Simulation summary

Hf6PbAs2 (P3) by DFT-r2SCAN -> calculated density 12.99 g/cm³, average nearest-neighbor distance 2.753 Å, cell parameter a 7.386 Å, lattice parameter c 7.729 Å, average nearest-neighbor distance at the 9-coordinate Pb site 2.939 Å
TaW2SnS8 (P3m1), +1% uniaxial strain parallel to [11-20] by DFT (LDA) -> average DOS within approximately ±0.4 eV of the Fermi level 0.225 states/eV per atom
high-temperature cubic Ni3Sn by DFT (LDA) -> average volume per atom 12.1 Å³/atom; vs experiment: volume = 13.37 Å³/atom (diffraction)
N (Immm), at 4.5 GPa by HSE06+D3 -> average volume per atom 14.6 Å³/atom
Fe9Se8 (Fm-3m) by OFR2 (remark: doubtful) -> magnetic moment per atom 0.88 μ_B/atom
SrPbCr2O8 (I-4m2) by DFT-PBEsol -> elastic tensor component C13 43.68 GPa, elastic tensor component C33 179.0 GPa, elastic tensor component C44 20.03 GPa, ν_VRH 0.369, vL (polycrystal) 4.353 km/s, transverse sound velocity vt of the polycrystalline aggregate 1.986 km/s
Hf2Te3OCl4 (Cm) by HSE06+D3 -> theoretical Eg^dir 1.983 eV
M-Nb2O5 (I4/mmm), +1% uniaxial strain along [110] by DFT-HSE06 -> theoretical band gap 3.16 eV; vs experiment: Nb2O5 (phase not stated): band gap = 3.4 eV (n-type)
CsSbTe2 (R3m), applied [0001]–[11-20] shear of +3.6% by DFT-HSE06 -> electron effective mass m* 0.16 m_e
HfRuFeGe (F-43m) by MACE-MPA-0 (machine-learned potential) -> frequency of the lowest Γ-point optical mode (negative values denote imaginary frequencies) 182.4 cm⁻¹
C8H10 (P21/c), under an applied pressure of 4 GPa by DSH -> theoretical Eg^dir 6.325 eV
Sr4Al2Ge2BiAs (Pm) by DFT-PBEsol -> average volume per atom 30.5 Å³/atom
BaVNiP2 (I-4m2), +1% biaxial strain in the (001) plane by DFT-PBEsol -> average DOS within approximately ±0.2 eV of the Fermi level 0.417 states/eV per atom, DOS spin polarization near EF 51.89 %, max. atomic spin moment ms 0.954 μB, MAE (positive for easy axis) 0.004 meV/atom, magneto-crystalline anisotropy energy (MAE) per volume (positive values favour an easy axis) 0.031 MJ/m³, μ_orb of the most magnetic element -0.005 μB
C10H6Cl2AuI4N2 (P-1) by rev-vdW-DF2 -> theoretical band gap 0.00 eV
RuFe2ZnC (P4/mmm), +1.2% uniaxial strain along [001] by DFT-r2SCAN -> magnetic moment per atom 0.93 μ_B/atom
Cr4Zn2CAs (P-3m1) by PBEsol+DMFT -> theoretical band gap 0.00 eV
GeBi2Sb2Te7 (P-3m1) by DFT-HSE06 (remark: doubtful: it includes the strain energy of another functional's geometry) -> ΔHf -0.16 eV/atom
Ag3InSe2 (R32) by SevenNet-l3i5 (machine-learned potential) (remark: without LO-TO splitting) -> highest Γ-point phonon frequency 145 cm⁻¹
NbV4Pd5 (P4/mmm) by PET-OMat-S (machine-learned potential) (remark: without LO-TO splitting) -> highest Γ-point phonon frequency 274 cm⁻¹
fcc metallic silver, (111) biaxial strain, ε = -1.5% by DFT-HSE06 -> average DOS within approximately ±0.2 eV of the Fermi level 0.236 states/eV per atom, average vF 16.16 10⁵ m/s
C4H12Cl2PtS2 (P21/c), at 1.5 GPa by HSE06+D3 -> theoretical band gap 4.06 eV
C7H5NS5 (P-1), -0.5% uniaxial strain along [100] by r2SCAN+D3(BJ) (remark: doubtful) -> mh* (harmonic average over directions) 1.715 m_e
MnSb4Se7 (C2/m), parallel spin alignment by DFT (LDA) -> average volume per atom 25.1 Å³/atom
ScCsSe2O8 (P-3m1) by DFT-HSE06 (remark: doubtful) -> mh* (harmonic average over directions) 2.812 m_e
carbon dioxide-I, under an applied pressure of 1 GPa by HSE06+D3 -> theoretical Eg^dir 8.684 eV
Y2Cu4Bi5 (I4/mmm) by DFT-PBEsol -> average DOS within approximately ±0.4 eV of the Fermi level 0.340 states/eV per atom, elastic tensor component C11 115.8 GPa, elastic tensor component C12 53.21 GPa, elastic tensor component C13 56.40 GPa, elastic tensor component C33 90.35 GPa, elastic tensor component C44 -3.19 GPa
Fe3PdPtNi7 (Pmmm) by DFT-r2SCAN -> ΔHf -0.12 eV/atom
ZrNiSi3 (Cmmm) by r2SCAN+rVV10 -> ΔHf -0.65 eV/atom
Mn2Cu9Sb (P4/mmm), at 3 GPa by DFT (LDA) -> magnetic moment per atom 0.64 μ_B/atom
osmium tetraoxide (I-42m) by HSE06+D3 -> average volume per atom 17.7 Å³/atom; vs experiment: OsO4 (C2): volume = 16.43 Å³/atom (diffraction)
Ag2Ge3 (P63/mmc) by PET-OMAD-S (machine-learned potential) -> frequency of the lowest Γ-point optical mode (negative values denote imaginary frequencies) 16.77 cm⁻¹
TiCo5 (Cm) by MACE-MPA-0 (machine-learned potential) (remark: without LO-TO splitting) -> highest Γ-point phonon frequency 257 cm⁻¹